r²SCAN predicts that Tl2Pb2O3 (P21/c) has a mean atomic volume of 22.1 Å^3/atom.
r2SCAN+U gives LaLuV₂O₆ (P2₁) a mean atomic volume of 11.6 Å^3/atom.
r²SCAN gives Cu₃Ge₁₅O₂₆ (Pm) a mean atomic volume of 10.2 Å^3/atom.
r²SCAN gives Fe₂CoNi (P2/m) a mean atomic volume of 11.4 Å^3/atom.
r2SCAN+rVV10 gives NaCa₂SbO (P4/mmm) a mean atomic volume of 20.9 Å^3/atom.
r2SCAN+rVV10 predicts that KSrCu₂Sb₂ (P-3m1) has a mean atomic volume of 27.4 Å^3/atom.
r²SCAN gives BaAg₈ (Cmcm) a mean atomic volume of 22.4 Å^3/atom.
r2SCAN+rVV10 predicts that HfTa₂Sb (Cmcm) has a mean atomic volume of 19.7 Å^3/atom.
Measurements on MoB2 (P6/mmm) find a volume of 8.36 Å³/atom (diffraction). r²SCAN predicts that rhombohedral MoB₂ has a mean atomic volume of 9.1 Å^3/atom.
When InS (Pnnm) is measured, the volume is 23.29 Å³/atom (diffraction). r2SCAN+rVV10 gives InS (R3m) a mean atomic volume of 26.3 Å^3/atom.
r²SCAN predicts that LiBe₆ (R-3) has a mean atomic volume of 8.5 Å^3/atom.
r2SCAN+rVV10 gives TiO(NO₃)₂ (Cmc2₁) a mean atomic volume of 12.0 Å^3/atom.